Calculated properties

ordered Ga0.25Al0.75P0.5As0.5 [No. 6], substitutional Pb on the Ga site (Pb_{Ga}), 1 of 4 replaced; r2SCAN; theoretical widest gap near the Fermi level: 0.737 eV; theoretical gap between filled and empty levels: 0.000 eV
CuAu-type NiPt; EAM (force field); volume: 13 Å³ per atom
TiCo [No. 221]; PBEsol (remark: doubtful); volume: 13 Å³ per atom
Li4PbSe2I2 [No. 123]; PBE; lattice constant a: 4.720 Å; lattice constant c: 11.49 Å
K4Na4SiGe3As8 [C2]; PBE; density: 3.139 g/cm³; mean distance to the nearest neighbour: 2.774 Å; lattice constant a: 9.428 Å; lattice constant b: 12.93 Å; lattice constant c: 9.497 Å; β of the conventional cell: 91.64 °
cubic PdSe2, (110)-oriented surface, 8.8 Å thick film; PBE; mean distance to the nearest neighbour: 2.451 Å; distance between the film's outermost nuclei: 8.649 Å; shortest distance between two atoms: 2.368 Å
MgSn3O4 [No. 25], atomically thin sheet, 1L nanosheet; revTPSS (remark: doubtful); electron affinity: 2.7 eV
thortveitite-type In2Si2O7, neutral O vacancy (V_{O}) (site 2 of 3), 33-atom supercell, referenced to the pure elements; PBE (remark: doubtful); formation energy: 5.1 eV
B11 TiCu; LDA; density of states at the Fermi level: 0.604 states/eV per atom; mean Fermi velocity: 3.828 10⁵ m/s
GeSi2C2Sn [Cm], (010) surface, 6.9 Å film; PBEsol; mean distance to the nearest neighbour: 1.967 Å; distance between the film's outermost nuclei: 6.287 Å; shortest distance between two atoms: 1.784 Å
Fe2CoNi [No. 123], (110)-oriented surface, 8.2 Å thick film; PBE; work function: 4.7 eV
TiSi2O6 [No. 5], substitutional P on the O site (P_{O}) (site 3 of 3), 16.7% P-doped; PBE; theoretical widest gap near the Fermi level: 0.912 eV; theoretical gap between filled and empty levels: 0.771 eV
AlB2-type YB2; r2SCAN; volume: 12 Å³ per atom [lab value: volume 12.12 Å³/atom (diffraction)]
TiSi, (010) surface slab, thickness ≈ 9 Å, Al substituted for the outermost Si; r2SCAN; work function: 4.3 eV
InAs, (110) surface slab, thickness ≈ 9 Å, P substituted for the outermost As; HSE03; ionization potential: 5.4 eV
NaCoF4 [No. 65], (010)-oriented surface, 3.6 Å thick film; PBEsol; mean distance to the nearest neighbour: 1.965 Å; distance between the film's outermost nuclei: 2.446 Å; shortest distance between two atoms: 1.867 Å
TiSe2, substitutional Sb on the Ti site (Sb_{Ti}) in a sheet, +3% in-plane biaxial strain, 8.33% Sb doping; PBEsol; height between the outermost atoms: 3.078 Å; mean distance from the doped site to its 6 nearest neighbours: 2.731 Å; change in area per atom: 0.000 %
AlB2-type MgB2, neutral H at an interstitial site (H_{i}), 24-atom host supercell; LDA; largest shift of a host atom: 0.118 Å
Si5C3 [No. 215], neutral antisite C on the Si sublattice (C_{Si}) (next to 4 Si), Si-rich limit, 32-atom supercell; WC (remark: doubtful: it includes the strain energy of another functional's geometry); formation energy: -3.1 eV
SnSi2Ge3 [No. 119], (100)-oriented surface, H-terminated 8.1 Å slab; HSE06@PBE; electron affinity: 3.2 eV
ordered InSb0.75As0.25 [No. 215]; PBE (remark: doubtful); shear modulus (Hill average): 13.50 GPa; Young's modulus (Hill average): 36.31 GPa; elastic constant C11: 52.65 GPa; elastic constant C12: 31.97 GPa; elastic constant C44: 16.15 GPa; Poisson's ratio (Hill average): 0.344
ZnGa2S4 [No. 121], (101)-oriented surface, 9.3 Å thick film; PBEsol; ionization potential: 6.3 eV
BN [I-4m2], O substituting for N, under -2% of biaxial strain in the (001) plane, 1 in 16; rSCAN; theoretical widest gap near the Fermi level: 4.189 eV; theoretical gap between filled and empty levels: 0.000 eV [lab value: undoped BN (P63/mmc): optical gap 5.96 eV (luminescence excitation)]
Cu2ZnSnS4 [I-4], neutral H interstitial, 32-atom cell; PBE; largest shift of a host atom: 0.672 Å
D03 Ta3W [No. 225]; PET-MAD-S 1.6 (machine-learned potential); bulk modulus: 162 GPa
Sn [No. 63]; GFN1-xTB (tight binding); highest zone-centre vibration of the computed cell: 226.0 cm⁻¹
spinel MgGa2O4, substitutional Bi on the Mg site (Bi_{Mg}), 1 of 4 replaced; LDA; substitution energy: 7.1 eV
CuFeOSe [P3m1], (11-20) surface, 3.5 Å film; revPBE (remark: not the ground state); work function: 4.7 eV
In2SeS [Pmn21], neutral Se-on-In antisite (next to 1 In and 3 S), 32-atom cell; PBEsol (remark: doubtful); theoretical widest gap near the Fermi level: 0.233 eV; theoretical gap between filled and empty levels: 0.000 eV
ilmenite-type MgSiO3, (0001)-oriented surface, 4.6 Å thick film; PBE; electron affinity: 1.3 eV
ordered Ir2NiPdGe1.5Si2.5 [No. 6]; PBE; density of states within about 0.4 eV of the Fermi level: 0.310 states/eV per atom
BaZrPI [No. 160], (11-20)-oriented surface, 8.1 Å thick film; PBEsol; surface energy: 0.6 J/m²